Simulation summary

## CsCoS2 (R3m)
MVS results
hole mass (harmonic mean over directions): 2.226 m_e

## rhombohedral Cd<sub>6</sub>S<sub>5</sub>Te (R3, #146), at 1.5 GPa
Stillinger-Weber (force field) results
volume: 25.6 Å³ per atom

## cubic Sr<sub>2</sub>Au<sub>6</sub>Ge (Fm-3m, #225)
DFT (PBEsol) results
density of states within about 0.2 eV of the Fermi level: 0.324 states/eV per atom

## hexagonal SiP (P6<sub>3</sub>mc, #186)
HSE06+D3(BJ) results
calculated band gap: 0.00 eV
experiment: SiP (Cmc21): band gap 1.71 eV